DFT results

Formula & Symmetry & experiment & Functional & Average volume per atom [A^3/atom] \\
\hline
bismuth nickel manganese oxide & R3, No. 146 & - & r2SCAN+U & 11.8 \\
AsMnNi$_5$ & P4/mmm, No. 123 & - & r²SCAN & 12.0 \\
InOSc$_3$ & Imma, No. 74 & - & r²SCAN & 17.9 \\
GaS$_3$Te$_4$Y$_8$ & R$\bar{3}$m, No. 166 & - & r2SCAN+rVV10 & 25.5 \\
NpO$_6$RbW & Imma, No. 74 & - & r2SCAN+U & 17.3 \\
AgBa$_2$Cu & Pmc2$_1$, No. 26 & - & r²SCAN & 34.1 \\
Ge$_3$RhY$_3$ & C2/m, No. 12 & - & r²SCAN & 21.2 \\
Hf$_2$Pt$_4$Sb$_4$Ti & I$\bar{4}$2m, No. 121 & - & r²SCAN & 22.4 \\
GaMg$_2$Pd$_3$ & Cmmm, No. 65 & - & r²SCAN & 15.2 \\
AgInScZr & F$\bar{4}$3m, No. 216 & - & r²SCAN & 21.3 \\
Ag$_5$CaZn$_2$ & Immm, No. 71 & - & r²SCAN & 19.2 \\
AgGa$_3$Y$_4$ & P4/mmm, No. 123 & - & r²SCAN & 23.1 \\
lithium imide & Pnma, No. 62 & - & r²SCAN & 8.0 \\
K$_8$Tl$_{10}$Zn & P4/nnc, No. 126 & volume 38.84 Å³/atom (296 K, diffraction) & r²SCAN & 38.9 \\
MgNi$_6$V & P4/mmm, No. 123 & - & r²SCAN & 11.2 \\
BaF$_7$W & P2$_1$/c, No. 14 & - & r2SCAN+U & 15.4 \\
Ag$_8$Te & I4/mmm, No. 139 & - & r²SCAN & 18.6 \\
CdGa$_2$S$_3$Se & P1, No. 1 & - & r²SCAN & 23.7 \\
Ag$_{12}$In$_3$Mg & P4/mmm, No. 123 & - & r²SCAN & 18.1 \\
Cu$_4$Ir$_2$La$_3$ & C2/m, No. 12 & - & r²SCAN & 20.9 \\
Cu$_4$Sc$_3$Si$_4$ & Immm, No. 71 & - & r²SCAN & 15.5 \\
Pd7Zn3 & C2/m & - & r²SCAN & 14.4 \\
AgPaRbSe$_3$ & Cmcm, No. 63 & - & r2SCAN+rVV10 & 28.8 \\
LaPd2Sb & R-3m & - & r²SCAN & 22.4 \\